DFT (r2SCAN) run on bcc Fe (Im-3m) finished: second-order elastic constant C12 = 155.7 GPa, second-order elastic constant C44 = 98.07 GPa, maximum spin magnetic moment on a single atom = 2.694 μB; vs experiment: C12 = 134.7 GPa (bcc, single crystal, 298 K), C44 = 116 GPa (bcc, 250 K), ordered moment = 2.175 μB (α, for Fe, 300 K, spin moment)
DFT-PBE run on beta-cobalt finished: second-order elastic constant C12 = 175.6 GPa, second-order elastic constant C44 = 145.7 GPa, maximum spin magnetic moment on a single atom = 1.639 μB, ν_H = 0.296, polycrystalline longitudinal sound velocity = 6.234 km/s, polycrystalline shear wave velocity = 3.356 km/s; vs experiment: C12 = 160 GPa (298 K), C44 = 92 GPa (298 K), Poisson's ratio = 0.337 (β (fcc), 298 K); Co (P63/mmc): longitudinal speed of sound = 5.88 km/s (293 K); Co (cubic close-packed (fcc), nanocrystalline, Fm-3m): ordered moment = 1.8 μB (film, 21.6 nm, for Co, 300 K, SQUID magnetometry); Co (hcp, P63/mmc): transverse speed of sound = 3037 m/s (polycrystal)
DFT-PBEsol run on fcc nickel finished: second-order elastic constant C12 = 184.0 GPa, second-order elastic constant C44 = 147.5 GPa, maximum spin magnetic moment on a single atom = 0.616 μB, ν_H = 0.298, polycrystalline longitudinal sound velocity = 6.258 km/s, polycrystalline shear wave velocity = 3.354 km/s; vs experiment: C12 = 153 GPa (fcc), C44 = 124.2 GPa (single crystal, 300 K), ordered moment = 0.6 μB (fcc, for Ni, 0 K, neutron diffraction), Poisson's ratio = 0.3 (annealed), longitudinal speed of sound = 5.63 km/s (293 K, isotropic solid), transverse speed of sound = 2990 m/s, or 2.99 km/s (polycrystal, unmagnetized)